{"compound": "silicon(IV) oxide", "space_group": "C222_1", "system": "[100]–[010] shear strain: +2.4%", "method": "HSE06 hybrid DFT", "calculated smallest direct gap [eV]": 7.518, "experiment": "unstrained SiO2 (P42/mnm): optical gap = 8.75 eV (single crystal, 290 K, optical absorption threshold)"}
{"compound": "ILi2LuO6", "space_group": "R-3", "system": "external pressure of 8 GPa", "method": "r2SCAN meta-GGA", "calculated smallest direct gap [eV]": 4.250}
{"compound": "BiCsF6Zn", "space_group": "P312", "system": "(10-10) plane strained biaxially by -0.5%", "method": "HSE06 hybrid DFT", "calculated smallest direct gap [eV]": 6.176}
{"compound": "NiPdAg2O4", "space_group": "P2/m", "system": "-1% biaxial strain in the (001) plane", "method": "PBE0", "calculated smallest direct gap [eV]": 2.537, "energy relative to the unstrained cell [meV/atom]": 1.618, "mean in-plane stress, positive in tension [GPa]": -2.032}
{"compound": "spinel cadmium aluminum oxide", "system": "[110]–[001] shear strain: +4.5%", "method": "DD-PBE0", "calculated smallest direct gap [eV]": 5.401}
{"compound": "4H-carborundum", "system": "external pressure of 15 GPa", "method": "DFT (PBEsol)", "calculated smallest direct gap [eV]": 3.259, "experiment": "SiC (cubic, F-43m) at ambient pressure: smallest direct gap = 6.0 eV (300 K)"}
{"compound": "AuBaNaSeTe", "space_group": "P2", "system": "[010] axis strained uniaxially by -1.6%", "method": "AM05", "calculated smallest direct gap [eV]": 2.427}
{"compound": "Al3AsP2", "space_group": "P3m1", "system": "[1-100] axis strained uniaxially by +1.5%", "method": "WC", "calculated smallest direct gap [eV]": 2.193}
{"compound": "F5Na2Sc", "space_group": "Immm", "system": "external pressure of 6 GPa", "method": "RS-DDH+SOC", "calculated smallest direct gap [eV]": 11.69}
{"compound": "AlCuSe4Si", "space_group": "I-4", "method": "mBJ", "calculated smallest direct gap [eV]": 2.538}
{"compound": "RbCsMgBrCl3", "space_group": "I4mm", "system": "+2% biaxial strain in the (001) plane", "method": "DFT (PBEsol)", "calculated smallest direct gap [eV]": 4.557}
{"compound": "ordered Sc0.75Ga0.25N", "space_group": "Cmmm", "system": "(010) plane strained biaxially by -1%", "method": "HSE06 hybrid DFT", "calculated smallest direct gap [eV]": 1.574}
{"compound": "KScTe2", "space_group": "R3m", "method": "HSE06 hybrid DFT", "calculated smallest direct gap [eV]": 2.009}
{"compound": "BaLa2ZnSe5", "space_group": "I4/mcm", "method": "B3LYP", "calculated smallest direct gap [eV]": 2.206}
{"compound": "CdCu2GeSe3Te", "space_group": "Cm", "system": "+1% strain along [010], no Poisson relaxation", "method": "r2SCANh", "calculated smallest direct gap [eV]": 0.657}
{"compound": "scheelite-type LuVO4", "space_group": "I41/a", "system": "+1.2% biaxial strain in the (110) plane", "method": "HSE06 hybrid DFT", "calculated smallest direct gap [eV]": 4.114, "experiment": "unstrained LuVO4 (I41/amd): band gap = 3.8 eV (single crystal)"}
{"compound": "Ag3Rb3Sb2", "space_group": "R-3m", "system": "using the Cs3Ag3Sb2 cell parameters", "method": "r2SCAN+SOC", "calculated smallest direct gap [eV]": 1.588}
{"compound": "AsBaNa", "space_group": "P4/nmm", "method": "B3PW91", "calculated smallest direct gap [eV]": 1.650}
{"compound": "Ge2NbO8Y", "space_group": "I-4m2", "method": "v2-sregTM", "calculated smallest direct gap [eV]": 3.246}
{"compound": "Na2SrPbI6", "space_group": "R3", "method": "DD-r2SCANH", "calculated smallest direct gap [eV]": 5.247}
{"compound": "wurtzite BeSe", "space_group": "P63mc", "method": "WC", "calculated smallest direct gap [eV]": 3.957, "experiment": "BeSe (zincblende, F-43m): smallest direct gap = 5.5 eV (direct gap at zone centre)"}
{"compound": "strontium metaborate", "space_group": "Cccm", "system": "using the CaB2O4 cell parameters", "method": "B3LYP", "calculated smallest direct gap [eV]": 7.758}
{"compound": "InNaSe2", "space_group": "P-3m1", "method": "HSE06 hybrid DFT", "calculated smallest direct gap [eV]": 2.073}
{"compound": "magnesium monosulfide", "space_group": "P4_2/mnm", "system": "(110) plane strained biaxially by +2%", "method": "DFT-LDA", "calculated smallest direct gap [eV]": 2.983}